Simulation summary

## Zr3SiO8 (Pmm2)
GGA-PBEsol results
atomic volume: 10.8 A^3/atom

## cubic strontium titanium trioxide (Pm-3m), +4.5% biaxial strain in the (001) plane
PET-OMat-S (machine-learned potential) results
energy relative to the unstrained structure: 46.50 meV/atom
avg. in-plane stress (+ = tension): 12.29 GPa

## zinc monoxide (P4/nmm)
PBE+D3(BJ) results
remark: without LO-TO splitting
highest optical phonon frequency at Γ: 563 cm⁻¹
experimental value: ZnO (P63mc): highest zone-centre phonon 552 cm⁻¹ (the silent B1 mode, at 10 K, by inelastic neutron scattering, on a single crystal)

## intermetallic Ti2NbW3Al10 (P4mm)
LDA results
calculated VBM–CBM gap: 0.00 eV

## beta-Si3N4 (P63/m)
HSE06 results
calculated VBM–CBM gap: 5.78 eV
experimental value: Si3N4 (amorphous): band gap 5.0 eV (stoichiometric)

## rock-salt strontium monoselenide (Fm-3m)
rev-vdW-DF2 results
remark: without LO-TO splitting
highest optical phonon frequency at Γ: 134 cm⁻¹
experimental value: zone-centre TO phonon 141 cm⁻¹

## ordered Hg0.5Cd0.5S0.5Te0.5 (P3m1), +1.5% uniaxial strain along [11-20], other dimensions held
Stillinger-Weber (force field) results
lowest zone-center optical phonon frequency (negative if imaginary): 59.73 cm⁻¹

## silver gallium vanadium telluride Ag2GaVTe4 (I-4), +3% uniaxial strain along [001]
PBE0 results
remark: doubtful: the step to a band edge, which was taken from another method's bands, may not hold here
calculated VBM–CBM gap: 2.06 eV

## ordered TiS1.5Se0.5, two-dimensional crystal
LDA results
E_vac − E_VBM: 6.32 eV

## hafnium platinum sulfide HfPtS4 (P2/m), +2% biaxial strain in the (100) plane
HSE06 results
calculated smallest direct gap: 1.853 eV

## intermetallic MnFe4Co2 (Fmm2), +1.6% biaxial strain in the (001) plane, other dimensions held
MEAM (force field) results
energy relative to the unstrained structure: 7.452 meV/atom
avg. in-plane stress (+ = tension): 6.157 GPa

## intermetallic AlCu (P4/nmm)
GGA-PBEsol results
calculated density: 5.654 g/cc
average nearest-neighbor distance: 2.516 Å
unit-cell parameter a: 3.197 Å
c-axis length: 5.202 Å
closest interatomic contact involving copper: 2.516 Å
experimental value: AlCu (η, C2/m): density 5.31 g/cm³

## intermetallic Fe5W3 (Im-3m), on the lattice of Mo5W3
GGA-PBE results
average nearest-neighbor distance: 2.743 Å
mean bond length between the Fe site and its 8 nearest neighbours: 2.743 Å

## lead strontium tin oxide PbSrSn2O6 (I-42m)
MACE-MPA-0 (machine-learned potential) results
formation enthalpy: -1.96 eV per atom

## intermetallic WPb2 (P6_222), +2% biaxial strain in the (0001) plane
PET-MAD-S 1.6 (machine-learned potential) results
energy relative to the unstrained structure: 7.691 meV/atom
avg. in-plane stress (+ = tension): 2.220 GPa

## SnPt2Sb2Te6 (R3m), -1% biaxial strain in the (0001) plane
rev-vdW-DF2 results
atomic volume: 27.5 A^3/atom

## hafnium zirconium nitride Hf5ZrN6 (P2/m), +2% biaxial strain in the (001) plane, other dimensions held
GGA-PBE results
calculated VBM–CBM gap: 0.00 eV

## AgCu3As4S4 (Pm), -2% biaxial strain in the (001) plane
PET-OMat-S (machine-learned potential) results
atomic volume: 20.2 A^3/atom

## aluminium nitride (F-43m)
GGA-PBE results
atomic volume: 10.7 A^3/atom
experimental value: AlN (P63mc): volume 10.43 Å³/atom (diffraction)

## platinum nickel telluride PtNiTe2 (R3m), +2.25% biaxial strain in the (0001) plane
PBE+D3(BJ) results
ε_⊥ (normal to the (0001) plane): -2.578 %

## intermetallic GdNiGa2Al2 (Cmcm)
PBE+U results
formation enthalpy: -0.56 eV per atom

## NbMoSe2Te2, sheet, -1.5% biaxial strain in its plane
LDA results
remark: doubtful
work function φ: 5.24 eV

## scandium strontium tantalum oxide ScSr2TaO6 (Pmm2)
LAK results
remark: doubtful
average electron effective mass: 0.60 m₀

## indium scandium aluminum nitride In4ScAlN6 (P3m1)
HSE06 results
calculated VBM–CBM gap: 1.72 eV

## Al3As2Sb (Imm2)
rev-vdW-DF2 results
remark: doubtful
orientationally averaged effective hole mass (harmonic average): 0.210 m₀

## cesium lithium vanadium oxide Cs2LiVO4 (Cmc2_1), -2% biaxial strain in the (001) plane
GGA-PBEsol results
energy relative to the unstrained structure: 3.854 meV/atom
avg. in-plane stress (+ = tension): -1.536 GPa

## ScAsSe2Te, two-dimensional crystal
GGA-PBEsol results
remark: doubtful
E_vac − E_VBM: 4.54 eV

## CaSnZr2O6 (Pmm2), on the lattice of SrSnZr2O6
HSE06@PBE results
calculated smallest direct gap: 4.038 eV

## Ga2AlP3 (P3m1), on the lattice of Ga2AlAs3
GGA-PBE results
remark: without LO-TO splitting
highest optical phonon frequency at Γ: 371 cm⁻¹

## Ba2LaNbO6 (C2/m)
GGA-PBEsol results
minimum distance from Ba to its nearest neighbors: 2.655 Å
longest Ba bond length in the first coordination shell: 2.777 Å

## HfZr3S8 (R-3m), at 7.5 GPa
optB88-vdW results
density of states within about 0.4 eV of the Fermi energy: 0.239 states/eV per atom

## tantalum aluminum telluride Ta4AlTe8 (F-43m)
RPBE results
remark: doubtful: it includes the strain energy of another functional's geometry
formation enthalpy: -0.32 eV per atom